formula	symmetry	case	experimental value	functional	remark	result
Mg2CdZnO4	#8	neutral Cd-on-Zn antisite defect (site 2 of 2), supercell of 32 atoms	-	HSE06	-	calculated widest gap near the Fermi level 2.842 eV; calculated gap between filled and empty levels 2.842 eV
strontium aluminum tantalate	#124	-	-	PBEsol	-	formation energy -3.16 eV per atom
Pd2InSb(100) slab	#31	thickness t = 5.9 Å	-	PBEsol	-	mean distance to the nearest neighbour 2.633 Å; distance between the film's outermost nuclei 4.082 Å; shortest distance between two atoms 2.606 Å
IrMn	P4/mmm	(110) surface, 9.2 Å film	-	LDA	doubtful	mean distance to the nearest neighbour 2.563 Å; distance between the film's outermost nuclei 7.663 Å; shortest distance between two atoms 2.551 Å
InAlP2	#115	Sn atom occupying an Al lattice site, site fraction 1/8	-	PW91	doubtful: it includes the strain energy of another functional's geometry	substitution energy 2.18 eV
Hf3Si2	#127	-	-	LDA	doubtful: it includes the strain energy of another functional's geometry	formation energy -0.86 eV per atom
zirconium ditelluride	#164	neutral Zr self-interstitial, 27-atom simulation cell, +1% equibiaxial strain parallel to (0001)	-	PBE+D3(BJ)	-	largest shift of a host atom 0.146 Å
hafnium trialuminide	#69	-	HfAl3 (I4/mmm): band gap 0 eV (metallic, no gap)	PBE	-	calculated band gap 0.00 eV
MoWPt4NiSi5	#6	-	-	LDA	-	density of states within about 0.4 eV of the Fermi level 0.441 states/eV per atom
SnGeO4(010) slab	#14	thickness t = 4.7 Å	-	PBE	-	mean distance to the nearest neighbour 1.887 Å; distance between the film's outermost nuclei 4.370 Å; shortest distance between two atoms 1.826 Å
WSO2	#123	-	-	r2SCAN	-	volume 17.0 Å³ per atom
Nb2WCN2(11-20) slab	#156	thickness t = 7.4 Å	-	PET-OMAD-S (machine-learned potential)	-	surface energy 3.09 J/m²
Sn2S3Se	Cm	sheet, 2 layers	-	PBE+D3(BJ)	doubtful	ionization energy 6.12 eV
BiSbSe2Te	#160	freestanding sheet, layer count 2	-	PBE+D3(BJ)	-	electron affinity 4.72 eV
1T-hafnium diselenide	-	freestanding sheet, layer count 5	-	HSE06@PBE	-	electron affinity 4.76 eV
AlInO3	#161	-	-	PBE	doubtful: it includes the strain energy of another functional's geometry	energy of mixing from In2O3 and Al2O3 in the R-3c structure 50.61 meV/atom
cubic gallium(III) nitride	-	neutral N self-interstitial, 32-atom simulation cell, Ga-rich chemical potentials	-	LDA	doubtful: it includes the strain energy of another functional's geometry	formation energy 6.29 eV
GaAl2P3	Imm2	(010) surface, 5.8 Å film	-	PBE0@PBE	-	electron affinity 4.48 eV
YSc2N3	Cmcm	(001) surface, 9.3 Å film	-	r2SCAN	-	ionization energy 3.42 eV
stannic oxide(0001) slab	#152	thickness t = 10.4 Å	-	PBEsol	-	surface energy 0.61 J/m²
Ru	Fm-3m	(111) surface, 4.4 Å film	-	MACE-MPA-0 (machine-learned potential)	-	surface energy 2.15 J/m²
ZrHfO4(001) slab	#13	thickness t = 10.6 Å	-	RPBE	doubtful: it includes the strain energy of another functional's geometry	surface energy 1.00 J/m²
TiGeO4	#65	-	-	rigid-ion Morse (force field)	-	volume 9.9 Å³ per atom
TiMoSi4	P2/c	-	-	r2SCAN	-	density of states within about 0.4 eV of the Fermi level 0.366 states/eV per atom
MgZnO2(010) slab	#12	thickness t = 6.0 Å	-	PET-OMAD-S (machine-learned potential)	-	surface energy 1.83 J/m²
IrCo2Ni(110) slab	#47	thickness t = 6.3 Å	-	r2SCAN	not the ground state	magnetic moment 1.42 μB per atom
CsCl-type ruthenium aluminide	-	-	-	WC	-	density of states within about 0.2 eV of the Fermi level 0.773 states/eV per atom; mean Fermi velocity 5.691 10⁵ m/s
Ge5C	#189	-	-	PBE	-	lattice constant a 6.590 Å; lattice constant c 6.138 Å
SrFe2O3(100) slab	#65	thickness t = 7.7 Å	-	MACE-MPA-0 (machine-learned potential)	-	surface energy 0.85 J/m²
iron(III) oxide	#167	-	a = 5.04, c = 13.76 Å (hematite), density 5.3 g/cm³ (haematite (α))	PBEsol	-	lattice constant a 4.729 Å; lattice constant c 13.27 Å; density 6.191 g/cm³; mean distance to the nearest neighbour 1.880 Å; shortest distance between two atoms 1.880 Å
zinc-blende CdS	F-43m	-	volume 24.81 Å³/atom (diffraction)	PBEsol	-	volume 24.8 Å³ per atom
gadolinium oxyselenide	#164	-	-	PBEsol	-	largest spin moment on one atom 6.781 μB